tetragonal GaAgS2, I-42d starting geometry by SevenNet-0+D3(BJ) (machine-learned potential) → volume per atom 21 Å3/atom [experiment: volume = 21.30 Å³/atom (diffraction)]
orthorhombic perovskite PbBaO3 by GGA-PBE → volume per atom 16 Å3/atom [experiment: volume = 15.44 Å³/atom (diffraction)]
full-Heusler Co2FeGe by GGA-PBE → net spin moment 1.4 Bohr magnetons per atom [experiment: saturation moment per atom = 1.427 μB (polycrystal, 1.8 K, VSM)]
SnCdSSe (space group R3m) by r2SCAN meta-GGA → mass per unit volume 5.947 g cm⁻³, ⟨dNN⟩ 2.830 Å, lattice constant a 4.087 Å, unit-cell edge length c 19.82 Å, mean bond length between the Cd site and its 6 nearest neighbours 2.819 Å